Simulation summary

NaBaBi (No. 216) was studied in r2SCAN+rVV10, where its net spin moment equals 0.00 μB per atom. Within r2SCAN meta-GGA, LaEuO₂S (No. 156) is found to have a largest local moment of 6.03 μB, a magnetisation μ_0M of 0.75 T and an E(lowest non-FM order) − E(FM) of 2 meV per magnetic atom. KFe₂F₆ (No. 123) was studied in r2SCAN+U, where its theoretical energy band gap equals 0.00 eV. Within r2SCAN meta-GGA, Na₂PdO₂ (No. 71) is found to have a theoretical energy band gap of 1.58 eV. La₂Ir₂Pt₂P₃ (No. 119) was studied in r2SCAN meta-GGA, where its net spin moment equals 0.00 μB per atom. CrGe₂O₆ (No. 31) was studied in r2SCAN+U, where its theoretical density equals 5.77 g cm⁻³, its decomposition energy ΔE_d (compound minus competing phases) equals 10 meV atom⁻¹ and its electronic DOS g(E_F) equals 0.06 per eV per atom. Within r2SCAN meta-GGA, CaFe2PtO6 (C2/c) is found to have a net spin moment of 0.00 μB per atom. Experimentally, CsAgCl2 (Cmcm) has a volume of 29.84 Å³/atom (diffraction). Within HSE06 hybrid DFT, orthorhombic CsAgCl₂ is found to have a V/N of 31.1 A^3/atom.